Computed values

At the PBE level, tetragonal Gd₂CuO₄ (gadolinium cuprate) [I4/mmm, no. 139] (+3% biaxial strain in the (001) plane) shows a calculated band gap of 0.00 eV. As measured, unstrained Gd2CuO4 (I4/mmm) has an optical gap of 1.36 eV.

At the HSE06 level, a sheet of Mo2Se2STe shows a calculated smallest direct gap of 1.915 eV.

At the PBE level, monoclinic Y₃InGa₃AlN₈ [Pm, no. 6] (+3% uniaxial strain along [001]) shows a lattice constant a of 5.935 Å, a lattice constant b of 3.458 Å, a lattice constant c of 11.41 Å, a density of 5.174 g/cm³, a mean distance to the nearest neighbour of 2.038 Å and a shortest distance from In to its first shell of neighbours of 2.137 Å.

According to PBE, tetragonal TiTaC₂ [P4/mmm, no. 123] has an elastic constant C13 of 113.5 GPa, an elastic constant C33 of 651.1 GPa, an elastic constant C44 of 194.0 GPa, a Poisson's ratio (Hill average) of 0.200, a longitudinal speed of sound in a polycrystal of 7.709 km/s and a transverse speed of sound in a polycrystal of 4.719 km/s.

According to GFN1-xTB (tight binding), wurtzite InN [P63mc] has a volume of 17.4 Å³ per atom. Measurements on it find a volume of 15.39 Å³/atom (diffraction).

At the PBE+D3 level, tetragonal Hg₄SeTe₃ [I-42m, no. 121] (remark: doubtful: it includes the strain energy of another functional's geometry) shows an energy of formation of -0.11 eV per atom.

At the PBEsol level, tetragonal TiAuAg₂ [P4/mmm, no. 123] shows a net moment of 0.24 μB per atom.

At the PBEsol level, orthorhombic Co₃Pd₃In₂Sn₂ [Pmm2, no. 25] shows a density of states within about 0.2 eV of the Fermi level of 0.889 states/eV per atom, a spin polarisation near the Fermi level of -35.32 % and a largest spin moment on one atom of 1.176 μB.

At the PBE level, monoclinic CaMgH₄ [P2₁/m, no. 11] (-0.75% biaxial strain in the (010) plane) shows a lattice constant a of 5.819 Å, a lattice constant b of 3.668 Å, a lattice constant c of 6.064 Å, a density of 1.784 g/cm³, a mean distance to the nearest neighbour of 2.009 Å and a shortest distance from Mg to its first shell of neighbours of 1.907 Å.

According to PBEsol, cubic ErGa₃ [Pm-3m, no. 221] has a volume of 18.0 Å³ per atom. As measured, it has a volume of 18.67 Å³/atom (diffraction).

According to PBEsol, Zn5S2Se2Te [I-4m2] (+1% uniaxial strain along [001]) has an energy relative to the unstrained cell of 0.296 meV/atom and a uniaxial stress, positive in tension of 0.511 GPa.

At the PET-OMAD-S (machine-learned potential) level, trigonal SiGe [P3m1, no. 156] (+1.5% biaxial strain in the (0001) plane) shows a lowest optical phonon at the zone centre (negative if imaginary) of 69.88 cm⁻¹.

According to r²SCAN, rhombohedral GaSc₃O₆ [R3, no. 146] (-1% biaxial strain in the (0001) plane) has a mean electron mass of 1.82 electron masses.

At the PBEsol level, monoclinic MgCdCu₂O₄ [Pm, no. 6] (remark: doubtful: the cell may not be fully relaxed) shows a net moment of 0.17 μB per atom.

According to PET-OMat-S (machine-learned potential), cubic Mn₄P [Pm-3m, no. 221] (remark: not the ground state) has a lowest optical phonon at the zone centre (negative if imaginary) of -129.4 cm⁻¹.

According to PBEsol, rhombohedral Ru₄CSi₃ [R3, no. 146] has a shear modulus (Hill average) of 104.8 GPa, a Young's modulus (Hill average) of 272.6 GPa, an elastic constant C11 of 390.6 GPa, an elastic constant C12 of 149.1 GPa, an elastic constant C13 of 139.8 GPa and an elastic constant C33 of 411.1 GPa.

At the PBE+D3(BJ) level, AlGaO3 [R3c] (-2% biaxial strain in the (11-20) plane) shows a calculated band gap of 4.15 eV. Measurements on AlGaO3 (alloy, R-3c) find a band gap of 6.45 eV (film, XPS energy-loss onset).

According to r²SCAN, tetragonal SrCr₂As₂ [I4/mmm, no. 139] (+2.4% uniaxial strain along [001]) (remark: doubtful: it relaxed to a cell whose proportions differ from the given one's by over 8%) has a net moment of 0.00 μB per atom.

According to GW (G₀W₀@PBE), orthorhombic PbBr₂ (lead bromide) [Cmce, no. 64] (-1% biaxial strain in the (001) plane) has a calculated smallest direct gap of 3.744 eV. As measured, unstrained PbBr2 (Pnma) has an optical gap of 3.97 eV (8 K, polarized reflectance).

According to SevenNet-l3i5 (machine-learned potential), orthorhombic TaNb₃O₈ [Cmmm, no. 65] has a volume of 12.3 Å³ per atom.

At the r²SCAN level, cristobalite-like boron phosphate (+0.75% biaxial strain in the (001) plane) shows a lattice constant a of 4.387 Å, a lattice constant c of 6.633 Å, a density of 2.752 g/cm³, a mean distance to the nearest neighbour of 1.475 Å, a shortest distance from B to its first shell of neighbours of 1.464 Å and a longest distance from B to its first shell of neighbours of 1.464 Å. In the lab, unstrained BPO4 (I-4) shows a density of 2.81 g/cm³. In the lab, unstrained BPO4 (tetragonal, I-4) shows a = 4.342, c = 6.645 Å.

At the PBEsol level, triclinic InGa₃Al₂P₂As₄ [P1, no. 1] (+2% uniaxial strain along [100]) shows a lattice constant a of 7.065 Å, a lattice constant b of 6.939 Å, a lattice constant c of 6.905 Å, a density of 4.470 g/cm³, a mean distance to the nearest neighbour of 2.415 Å and a shortest distance from As to its first shell of neighbours of 2.434 Å.

According to HSE06@PBE, Ga3AlO6 [Cm] (-1% biaxial strain in the (010) plane) has a calculated smallest direct gap of 4.616 eV. In experiments on Al0.5Ga1.5O3 (alloy, monoclinic beta, C2/m), the band gap is 5.15 eV (film, XPS energy loss onset).

According to LDA, a sheet of Mo2SSe3 (-1.6% biaxial strain in its plane) has a hole mass (harmonic mean over directions) of 0.735 m_e, an energy relative to the unstrained cell of 7.635 meV/atom and a mean in-plane stress, positive in tension of -2.637 N/m.